DFT results

Compound  Symmetry  experiment  Theory  Calculated energy gap [eV]
BaLaF$_5$  P4/nmm  -  GW (G₀W₀@HSE06)  10.7
SrAg$_3$As$_2$  C2/m  -  HSE06  0.0
LiCaBi  Pnma  -  r2SCAN  0.9
CaGeN  P4/nmm  -  HSE06  0.0
barium metasilicate  P$\bar{1}$  -  HSE06  5.9
MgCd2S3  Cmc21  -  HSE06  2.9
LiBeAs  P4/nmm  -  an optimally tuned hybrid with spin-orbit coupling  1.7
Fe$_2$Co$_5$  C2/m  -  r2SCAN  0.0
dilithium cyanamide  I4/mmm  -  HSE06  4.9
LiCaN  Pnma  -  r²SCAN+rVV10  1.9
tribarium silicate  I4/mcm  -  DD-r²SCANH with spin-orbit coupling  6.3
Rh8Pd  I4/mmm  -  r2SCAN  0.0
PtCrO$_4$  I4$_1$md  -  HSE06  0.0
Mg$_2$Al$_2$Te$_2$Se$_3$  P$\bar{3}$m1  -  HSE06  2.6
Lu$_2$Fe$_3$O$_7$  P6$_3$/mmc  -  HSE06  0.5
CuAg$_5$  P4/mmm  -  r2SCAN  0.0
perovskite TlCrO$_3$  -  -  HSE06  1.3
AcIr  Cmcm  -  r2SCAN  0.0
SrCa2P2  P-3m1  -  HSE06  2.3
KLiBeH$_4$  Pnma  -  HSE06  5.2
AgIn$_3$As$_2$S$_2$  P$\bar{4}$m2  -  HSE06  0.6
SnAs$_2$S$_6$  R3  -  HSE06  1.8
rock-salt calcium monotelluride  -  optical gap = 4.1 eV  HSE06  2.3
wurtzite zinc monosulfide  P6$_3$mc  band gap = 3.91 eV (2H, 2 K, gap at Gamma)  r2SCAN  2.8